{"compound": "α-GeSe", "space_group": "Pnma", "system": "sheet, 1 layer", "method": "r2SCAN meta-GGA", "electron affinity [eV]": 3.3, "observed": "GeSe (Pnma): electron affinity 4.27 eV (ionisation energy less the band gap)"}